First-principles data

According to DFT-PBEsol, AlNb2C MAX phase (space group P63/mmc) has a volume per atom of 14.3 Å^3/atom. At the PET-OMat-S (machine-learned potential) level, w-BN (space group P63mc) shows a volume per atom of 6.0 Å^3/atom. As measured, BN (F-43m) has a volume of 5.91 Å³/atom (diffraction). At the MACE-MPA-0+D3(BJ) (machine-learned potential) level, Br_I (next to 3 Mn) in MnPbI4 (space group R-3m) (1 in 16) shows a ΔE_sub of -0.33 eV. According to DFT (LDA), BiSbS3 (space group C2/m) has a calculated energy band gap of 0.20 eV. At the DFT (LDA) level, the (11-20) magnesium tin nitride surface (space group R3m) (5.1 Å film) shows a mean nearest-neighbour distance of 1.977 Å, a vertical distance between the film's topmost and bottommost nuclei of 3.460 Å and a closest atom–atom distance of 1.926 Å. At the rev-vdW-DF2 level, Ta_Mo in MoNbSe2Te2 (space group P-6m2) (1 in 4) shows a ΔE_sub of 0.03 eV. At the DFT-PBEsol level, the (001) FeSi-type AlPt surface (12.2 Å film) shows a surface energy γ of 1.66 J/m^2. According to DFT-r2SCAN, neutral v_Sc in ordered Sc0.5In0.5N (space group R-3m) (28-atom cell, from the pure elements) (remark: doubtful: it includes the strain energy of another functional's geometry) has a formation energy of 9.53 eV. At the DFT-PBEsol level, neutral v_Cu in Al2AgCuSe4 (space group I-4) (32-atom cell, from the pure elements) shows a formation energy of 0.62 eV. At the PET-OMat-S (machine-learned potential) level, the (111) NaTl-type ZnLi surface (10.7 Å film) shows a surface energy γ of 0.65 J/m^2. At the DFT-PBEsol level, FeZr2 (space group I4/mcm) shows a DOS within ~0.2 eV of E_F of 1.007 states/eV per atom. At the rSCAN level, O_C in W3Ta2CN4 (space group P-6m2) (1 in 4) shows a DOS within ~0.4 eV of E_F of 0.361 states/eV per atom. According to DFT-PBEsol, CdZnBeTe3 (space group Cc) has an aggregate compressional wave velocity V_P of 3.761 km/s, a polycrystalline transverse sound velocity of 2.026 km/s and an elastic Debye temperature θ_D of 222.8 K. According to DFT-r2SCAN, Nb2Ti3C2N3 (space group Imm2) has a heat of formation of -1.37 eV atom⁻¹. At the DFT-r2SCAN level, the (11-20) WC-type tantalum nitride surface (4.4 Å film) shows a DOS within ~0.2 eV of E_F of 1.010 states/eV per atom. At the SCAN level, W_Zr (next to 6 Ge and 4 Si) in TiZrSi2Ge2 (space group P2) (1 in 4) shows a DOS within ~0.4 eV of E_F of 0.282 states/eV per atom. At the AM05 level, the (100) Si3CSn2 surface (space group Imm2) (11.2 Å film) shows an electron affinity (EA) of 4.43 eV. At the MACE-MPA-0 (machine-learned potential) level, the (001) silicon surface (21.7 Å film, hydrogen-capped) shows a γ (relative to bulk and molecular H2) of 0.525 J/m^2. At the SevenNet-l3i5 (machine-learned potential) level, ordered InP0.8As0.2 (space group R3m) shows a C44 of 29.55 GPa. At the DFT-r2SCAN level, SnMn3 (space group P63/mmc) shows a max. atomic spin moment m_s of 2.792 Bohr magnetons. As measured, SnMn3 (P63/mmc) has an ordered moment of 3 μB (for Mn, by neutron diffraction). According to DFT-PBE, Sb_Co in cobalt gallate (space group I41/amd) (1 in 4) has an a of 6.077 Å, a c of 8.558 Å, a ⟨d⟩ from the doped site to its 4 NNs of 2.150 Å and a lattice volume change on a per-atom basis of 4.836 %. According to DFT-PBEsol, a neutral Pd-on-Na antisite in Na2PdC2 (space group P-3m1) (under -2% of biaxial strain in the (0001) plane (on the ordered crystal's own axes), 30-atom cell, from the pure elements) has a formation energy of 2.16 eV. At the r²SCAN+D3(BJ) level, the (110) sodium hydride surface (space group Fm-3m) (11.9 Å film) shows an electron affinity (EA) of 0.91 eV. According to DFT (LDA), ordered Zr0.4Ti0.6N (space group I4/mmm) has a DOS within ~0.4 eV of E_F of 0.406 states/eV per atom. According to DFT-PBEsol, B_Ge in Si4Ge3C (space group P-43m) (1 in 12) (remark: doubtful) has a DOS within ~0.4 eV of E_F of 0.169 states/eV per atom. At the DFT-PBEsol level, the (10-10) GaInS3 surface (space group R32) (3.7 Å film) shows an electron affinity (EA) of 4.41 eV. At the DFT-r2SCAN level, neutral H_i in willemite-II silicon nitride (28-atom cell, from the pure elements) shows a formation energy of 3.78 eV. According to DFT-PBE, the (100) Rb2SiBrI5 surface (space group I4mm) (15.8 Å film) has a calculated energy band gap of 0.42 eV. At the DFT-PBEsol level, a (010)-oriented film of Hg2CdTe3 (about 14 Å thick ({110} on the underlying cubic axes), with Se for the outermost Te) shows an E_vac − E_VBM of 5.21 eV. According to DFT-PBEsol, neutral v_Mg (site 3 of 3) in ZnMg5O6 (space group Cmmm) (24-atom cell) (remark: doubtful: the moment doesn't fit the electron count, so bands are partly filled on this k-mesh) has a net magnetic moment of the simulation cell (spin only) of 1.874 Bohr magnetons and a max. atomic spin moment m_s of 0.199 Bohr magnetons. At the HSE06@PBE level, the (100) BiMgK surface (space group P4/nmm) (7.3 Å film) shows a calculated energy band gap of 0.84 eV. In experiments on bulk BiMgK (P4/nmm), the band gap is 0.02 eV (single crystal, 5.2 K, scanning tunnelling spectroscopy). According to r²SCAN+D3(BJ), neutral v_W (next to 3 S and 3 Se) in W2S2SeTe (space group P3m1) (24-atom cell) has a mean radial shift ⟨Δr⟩ of the defect's first neighbours (negative if inward) of 0.015 Å and a maximum displacement of a host atom from its unrelaxed position of 0.140 Å.